Crystal & Space group & Case & Functional & Average volume per atom [Å³ per atom] & measured \\
\hline
Mo2CrTi3N6 & P-6 & biaxially strained by +1.5% in the (0001) plane & SevenNet-0 (machine-learned potential) & 10.8 & - \\
ordered In0.5Ga0.5Sb0.5As0.5 & Cm & - & LDA & 27.8 & - \\
CaF2 & Fm-3m & - & LDA & 12.7 & volume 13.59 Å³/atom (298 K, diffraction) \\
MoSn3Se8 & P-3m1 & - & rev-vdW-DF2 & 25.5 & - \\
WGe2SiO8 & P3 & - & GGA-PBEsol & 20.2 & - \\
Ta3Zr2HfN6 & Pmm2 & biaxially strained by -0.5% in the (010) plane & PET-MAD-S 1.6 (machine-learned potential) & 11.3 & - \\
Sc2Ge2O5 & P-3m1 & - & r2SCAN+rVV10 & 12.8 & - \\
ordered Hf0.5Zr0.5WP2 & Pmm2 & biaxially strained by -1.5% in the (010) plane & r²SCAN & 15.9 & - \\
α-GeTe & R3m & +1.5% biaxial strain in the (0001) plane & WC & 27.5 & unstrained GeTe (Fm-3m): volume 27.27 Å³/atom (diffraction) \\
magnesium zirconate & Pnma & - & GGA-PBEsol & 11.4 & - \\
WVS2Se2 & P-6m2 & +1% uniaxial strain along [1-100] & PBE+D3(BJ) & 18.2 & - \\
hexagonal gallium nitride & - & - & GGA-PBEsol & 11.4 & volume 11.52 Å³/atom (diffraction) \\